First-principles data

Compound & Space group & Case & Method & Remark & net magnetic moment μ [μ_B/atom] & observed \\
\hline
Ir2NiPt2 & R-3m & - & r2SCAN & - & 0.25 & - \\
IrNi5 & Cmmm & (010) plane strained biaxially by -2.25% & HSE06 & doubtful: the cell isn't fully relaxed & 0.91 & - \\
Mn2OsC6As6 & P-31m & - & HISS & - & 0.67 & - \\
Li2MnSnSe4 & I-4 & (001) plane strained biaxially by +3% & BLYP & - & 0.00 & - \\
TiN & Pm-3m & - & r2SCAN & doubtful: two programs disagree under PBEsol & 0.14 & - \\
ScTiAg4 & P4/mmm & - & AM05 & - & 0.07 & - \\
NbFe5 & F-43m & at 6 GPa & WC & - & 1.53 & - \\
Ca2CoZnO2Se2 & P3m1 & - & r2SCAN & not the ground state & 0.38 & - \\
L12 Fe3Ge & - & (001) biaxial strain, ε∥ = +1.6%, ε⊥ = 0 & BLYP & - & 1.68 & unstrained Fe3Ge (cubic L1_2 (ε1), Pm-3m): saturation moment per atom 1.65 μB (0 K) \\
CaInVF6 & P312 & - & LDA & - & 0.22 & - \\
FeB-type MnB & Pnma & - & HSE06 & - & 1.55 & saturation moment per atom 0.915 μB (FeB type) \\
Mg3CoMn6O16 & P3m1 & - & BEEF-vdW & not the ground state & 0.81 & - \\
ScCo2Pb & Fm-3m & - & LDA & - & 0.26 & - \\
FrMnCl3 & P6_3/mmc & - & r2SCAN+rVV10 & not the ground state & 1.00 & - \\
TaTiPd4Zn2 & Cmmm & - & r2SCAN & - & 0.14 & - \\
LiNiBr4 & I-4 & - & PBEsol+SOC & not the ground state & 0.49 & - \\
MnFeAl2 & P4/mmm & - & HSE06 & doubtful: it relaxed to a cell whose proportions differ from the given one's by over 8% & 1.53 & MnFeAl2 (alloy, Pm-3m): saturation moment per atom 0.44 μB (2 K, SQUID) \\
Mn4Co3Ni & P4/mmm & - & PBEsol & - & 2.07 & - \\
LaCoCd5 & P4/mmm & - & PBEsol & - & 0.18 & - \\
CoAu & P4/nmm & - & PBEsol+SOC & - & 0.83 & - \\
YMoO3 & Pnma & +2.4% uniaxial strain along [001] & PBEsol & not the ground state & 0.15 & - \\
DyYV2O8 & I-4m2 & - & SOGGA & - & 0.42 & - \\
LuCo4Ga & F-43m & - & PBEsol & - & 0.68 & - \\
TiRuAl2 & Fm-3m & - & PBEsol+SOC & - & 0.11 & - \\